{"formula": "In2SeS", "sg": "#44", "xc": "HSE06+D3(BJ)", "calculated band gap [eV]": 1.4}
{"formula": "KNa2VO4", "case": "film, in (100) orientation,, thickness ≈ 14 Å, indices referred to the ordered cell, S substituted for the outermost O", "xc": "DFT-HSE06", "calculated band gap [eV]": 3.2}
{"formula": "Mg2Zn3S4Se", "sg": "I-4m2", "case": "(100) surface, 5.8 Å film", "xc": "HSE12", "calculated band gap [eV]": 3.6}
{"formula": "Y6GaTe5(0 1 0) surface", "sg": "#12", "case": "19.2 Å thick film", "xc": "DFT-HSE06", "calculated band gap [eV]": 0.0}
{"formula": "magnesium boronitride(1 1 0) surface", "sg": "#123", "case": "6.5 Å thick film", "xc": "DFT-HSE06", "calculated band gap [eV]": 1.7}
{"formula": "TaAu4(1 1 0) surface", "sg": "#139", "case": "6.2 Å thick film", "xc": "DFT-HSE06", "calculated band gap [eV]": 0.0}
{"formula": "GaAl2N3(1 0 0) surface", "sg": "#119", "case": "9.4 Å thick film", "observed": "GaAl2N3 (alloy, P63mc): band gap 4.87 eV (film, optical transmittance and reflectance)", "xc": "HISS", "calculated band gap [eV]": 4.3}
{"formula": "Ta4VMo", "case": "(110) film, about 9 Å thick, with Ti for the outermost V", "xc": "DFT-HSE06", "calculated band gap [eV]": 0.0}
{"formula": "RuPt4NiSi4", "sg": "#6", "xc": "HISS+SOC", "calculated band gap [eV]": 0.0}
{"formula": "K2TlAgH4", "sg": "#44", "xc": "DFT-r2SCAN", "calculated band gap [eV]": 1.6}
{"formula": "Cu6Zn", "sg": "R-3", "case": "(11-20) surface, 10.1 Å film", "xc": "DFT-HSE06", "calculated band gap [eV]": 0.0}
{"formula": "BaSF", "sg": "C2/m", "observed": "band gap 2.7 eV (optical reflectance)", "xc": "HSE12s", "calculated band gap [eV]": 3.7}
{"formula": "CdZn2Se3(10-10) surface", "sg": "#157", "case": "6.1 Å thick film", "xc": "HSE12s+SOC", "calculated band gap [eV]": 2.8}
{"formula": "HfSe2I2", "sg": "#2", "xc": "DSH", "calculated band gap [eV]": 2.5}
{"formula": "YNiIn2(0 0 1) surface", "sg": "#63", "case": "7.3 Å thick film", "xc": "mBEEF", "calculated band gap [eV]": 0.0}
{"formula": "Ta4CN", "sg": "C2/m", "xc": "DFT-HSE06", "calculated band gap [eV]": 0.0}
{"formula": "Sc3GaAl2N6", "sg": "Cm", "xc": "DFT-HSE06", "calculated band gap [eV]": 4.0}
{"formula": "Ca2BiF", "sg": "#14", "xc": "DFT-PBEsol", "calculated band gap [eV]": 1.0}
{"formula": "HfTaTi2Se8", "sg": "#8", "xc": "HSE06+D3(BJ)", "calculated band gap [eV]": 0.0}
{"formula": "In4TeS3", "sg": "#42", "xc": "DFT-HSE06", "calculated band gap [eV]": 0.5}
{"formula": "Ti3Ru2Pt(1 1 0) surface", "sg": "#123", "case": "4.4 Å thick film", "xc": "DFT-HSE06", "calculated band gap [eV]": 0.0}
{"formula": "LiAg3Pb4Te4F4", "sg": "#121", "xc": "DFT-PBEsol", "calculated band gap [eV]": 0.8}
{"formula": "V5Cr3(1 1 0) surface", "sg": "#123", "case": "4.1 Å thick film", "xc": "DFT-HSE06", "calculated band gap [eV]": 0.0}
{"formula": "Ag2CuSnTe4(1 0 0) surface", "sg": "#121", "case": "15.3 Å thick film", "xc": "DFT (LDA)", "calculated band gap [eV]": 0.0}
{"formula": "GdPd4In", "sg": "#216", "xc": "AM05+U", "calculated band gap [eV]": 0.0}
{"formula": "MgRuNiAl(1 1 0) surface", "sg": "#216", "case": "8.4 Å thick film", "xc": "HSE12", "calculated band gap [eV]": 0.0}
{"formula": "Zr2Ge", "case": "film, in (100) orientation,, thickness ~10 Å, Hf replacing the outermost Zr atoms", "xc": "HISS", "calculated band gap [eV]": 0.0}
{"formula": "Sr2B4SnPbS12", "sg": "#2", "xc": "DFT-HSE06", "calculated band gap [eV]": 1.2}
{"formula": "RbCrI3", "sg": "C2/m", "case": "(100) surface, 6.8 Å film", "xc": "PBEsol+DMFT", "remark": "doubtful: the cell's symmetry or starting geometry may have kept it from a lower structure", "calculated band gap [eV]": 0.8}
{"formula": "TiAg2Al", "case": "film, in (110) orientation,, thickness ~8 Å, Nb replacing the outermost Ti atoms", "xc": "DFT-HSE06", "calculated band gap [eV]": 0.0}
{"formula": "gadolinium monophosphide", "case": "film, in (001) orientation,, ~8 Å thick", "xc": "DFT-PBEsol", "calculated band gap [eV]": 0.0}
{"formula": "CuCdAlS3", "sg": "Cm", "case": "(010) surface, 7.6 Å film", "xc": "DFT-r2SCAN", "calculated band gap [eV]": 1.8}